1. MnFeZn$_4$ (P4/mmm, no. 123): BLYP magnetic moment per atom 0.86 μB per atom
2. Zn$_2$As$_3$Br (C2/c, no. 15): DFT-PBEsol cell volume per atom 22.0 Å³ per atom
3. Sc3VO4Br4 (Fmm2): rVV10 largest local magnetic moment (spin contribution) 1.592 μB
4. Mn$_{10}$PbSi (C2/m, no. 12): DFT-r2SCAN (remark: without LO-TO splitting) maximum zone-center phonon frequency (no LO-TO splitting) 261 cm⁻¹
5. MgYNO (P4/mmm, no. 123): DFT-PBEsol (remark: doubtful) directional harmonic mean hole mass ⟨1/m$_h$*⟩⁻¹ 0.305 m₀
6. Y3HfZn4 (P4/mmm): DFT-HSE06 formation energy per atom -0.32 eV/atom
7. Hf$_3$ZrCN$_3$ (Pm$\bar{3}$m, no. 221): AM05 formation energy per atom -1.83 eV/atom
8. ZrMoSi6 (P4/mmm), on the lattice of ZrMoAl6: DFT (LDA) D(E) averaged from about 0.2 eV below to about 0.2 eV above E$_F$ 0.733 states/eV per atom, largest local magnetic moment (spin contribution) 0.000 μB
9. strontium carbonate (C2/m, no. 12): HISS+SOC cell volume per atom 13.4 Å³ per atom [experiment: SrCO3 (Pnma): volume 12.84 Å³/atom (diffraction)]
10. TiPtZn (P4/nmm): PBEsol+DMFT highest long-lived on-site d-electron moment in the paramagnetic (PM) phase 0.193 μB, largest instantaneous d-shell magnetic moment 1.619 μB, mass enhancement m*/m 1.191
11. CaBi$_2$HfO$_6$ (R3, no. 146), -3.6% (0001) biaxial strain, out-of-plane dimension fixed: DFT (LDA) calculated direct band gap 3.236 eV
12. SrPd$_2$SiP (I4mm, no. 107): r2SCAN+SOC calculated energy gap 0.00 eV
13. α-aluminum trifluoride (R$\bar{3}$c, no. 167): HSE06+BSE E$_b$ (lowest direct exciton) 1.862 eV, lowest bright exciton energy 9.220 eV, n(589 nm) with excitonic effects 1.384 [experiment: refractive index 1.38 (at 589 nm)]
14. MoP2 (C2/m), +3% biaxial strain in the (001) plane, other dimensions held: PET-OMat-S (machine-learned potential) E(ε) − E(0) 27.17 meV/atom, half-trace of the in-plane stress tensor (compression negative) 9.133 GPa
15. SrCa2F6 (P-31m), +1.6% biaxial strain in the (0001) plane: DFT-HSE06 ε$_⊥$ (normal to the (0001) plane) -2.810 %
16. K2HgPbO4 (P2/m): EV93 (remark: doubtful) orientationally averaged electronic relative permittivity ε$_r$,∞ 4.571, n$_{avg}$ (long-wavelength limit, mean over directions) 2.138
17. Hf$_6$NiGe$_2$ (P$\bar{6}$2m, no. 189): WC (remark: doubtful: it includes the strain energy of another functional's geometry) formation energy per atom -0.56 eV/atom
18. Be$_3$ZnS$_2$Se$_2$ (R3m, no. 160): DFT-r2SCAN calculated direct band gap 3.339 eV
19. Cd$_2$Be$_2$S$_3$Se (Amm2, no. 38), at 5 gigapascals: DFT-r2SCAN cell volume per atom 18.9 Å³ per atom
20. PdCuNiSn$_2$ (P3m1, no. 156): DFT-r2SCAN formation energy per atom -0.16 eV/atom
21. CaCuIn$_2$ (Cmcm, no. 63): DFT-r2SCAN lowest q = 0 optical phonon frequency ν$_{opt}$ (minus sign if imaginary) 68.97 cm⁻¹
22. Sc$_3$Ni$_2$Hg (P4/mmm, no. 123), lattice fixed to that of Sc$_3$Ni$_2$Zn: DFT-HSE06 D(E) averaged from about 0.2 eV below to about 0.2 eV above E$_F$ 0.493 states/eV per atom
23. lanthanum sulfofluoride (R$\bar{3}$m, no. 166): DFT-r2SCAN lowest q = 0 optical phonon frequency ν$_{opt}$ (minus sign if imaginary) 35.00 cm⁻¹, orientationally averaged electronic relative permittivity ε$_r$,∞ 4.324, n$_{avg}$ (long-wavelength limit, mean over directions) 2.079, signed birefringence (n$_ε$ − n$_ω$) 0.033 [experiment: LaSF (P4/nmm): refractive index 2.06 (at 589 nm, middle principal value)]
24. Cs2Rb2OI2 (I4/mmm): DFT-r2SCAN cell volume per atom 43.5 Å³ per atom
25. Ga2Al2P3As (P3m1): DFT-PBEsol cell volume per atom 20.9 Å³ per atom
26. K$_2$NaRhH$_6$ (P$\bar{3}$m1, no. 164): MACE-MPA-0 (machine-learned potential) formation energy per atom -0.37 eV/atom
27. In$_3$B$_2$As$_5$ (Imm2, no. 44): DFT-PBEsol cell volume per atom 21.3 Å³ per atom
28. Pb$_5$SnS$_5$Te (P3m1, no. 156): rVV10 c$_{44}$ 21.11 GPa, ν$_{VRH}$ 0.281, longitudinal sound speed in the polycrystalline material 2.906 km s⁻¹, shear sound speed (polycrystalline) 1.603 km s⁻¹, Debye temperature from elastic constants 172.7 K
29. Ta$_6$AgAu$_3$ (Amm2, no. 38): PET-OMAD-S (machine-learned potential) (remark: without LO-TO splitting) maximum zone-center phonon frequency (no LO-TO splitting) 182 cm⁻¹
30. TiAlB$_4$ (P6/mmm, no. 191), superlattice, 1/1 stacking: rSCAN calculated energy gap 0.00 eV
31. CsAg$_2$ScP$_2$O$_8$ (P$\bar{3}$m1, no. 164): r2SCAN+D3(BJ)-ATM directional harmonic mean hole mass ⟨1/m$_h$*⟩⁻¹ 4.074 m₀
32. Mn2CoAl (F-43m): optB86b-vdW+SOC largest local magnetic moment (spin contribution) 2.969 μB, magnitude of the largest atomic orbital magnetic moment 0.064 μB